First-principles data

| Formula | Space group | Case | Theory | Remark | Calculated min. direct gap [eV] | measured |
|---|---|---|---|---|---|---|
| rock-salt LaP | Fm-3m | on the r2SCAN structure | G0W0 from HSE06 | - | 0.59 | - |
| spinel cadmium thioindate | - | r2SCAN-optimized structure | B3LYP | - | 2.54 | smallest direct gap 2.62 eV (300 K, absorption) |
| perovskite terbium scandate | - | r2SCAN-optimized structure | r2SCANh | 4f levels left out | 6.03 | TbScO3 (Pnma): optical gap 5.61 eV (extrapolated as a direct edge, at an unstated temperature, by spectroscopic ellipsometry, on a film) |
| Pb5S2I6 | C2/m | on the r2SCAN+rVV10 structure | G0W0 from r2SCAN, plus r2SCAN's shift by spin-orbit coupling | - | 2.32 | optical gap 2.0 eV (single crystal, 298 K, approximate value, reflectance) |
| AgAsSe2 | R-3m | - | HSEsol | - | 1.17 | AgAsSe2 (rocksalt (B1), Fm-3m): band gap 0.9 eV |
| chalcostibite copper antimony disulphide | - | r2SCAN+rVV10 optimized structure | LC-ωPBE | - | 6.04 | smallest direct gap 1.6 eV (300 K, optical absorption) |
| bismuthyl iodate (BiO(IO3)) | Pca21 | - | HSEsol | - | 3.93 | - |
| tetragonal zinc(II) fluoride | - | - | r2SCANh | - | 5.55 | band gap 7.0 eV |
| thallium vanadium sulfide (Tl3VS4) | I-43m | r2SCAN+rVV10 optimized structure | HISS | - | 3.02 | optical gap 1.8 eV (optical transmittance edge) |
| ZrGeTe4 | Cmc21 | on the r2SCAN+rVV10 structure | G0W0 from r2SCAN | - | 0.92 | - |
| Zn2P2S6 | C2/m | - | DFT-PBE | - | 2.41 | - |
| tetragonal sodium tetrahydridoborate | P42/nmc | - | PBE0 | - | 8.41 | - |
| brown phase BaNd2CuO5 | - | - | revPBE+D3 | 4f levels left out | 1.84 | - |
| NaInO2 | R-3m | on the r2SCAN structure | HLE17 | - | 3.09 | band gap 3.9 eV (powder) |
| CsNbB2O6 | Pmn21 | - | HSE06+D3 | - | 5.17 | - |
| monoclinic zinc diarsenide | - | r2SCAN-optimized structure | LC-ωPBE | - | 5.12 | band gap 0.92 eV |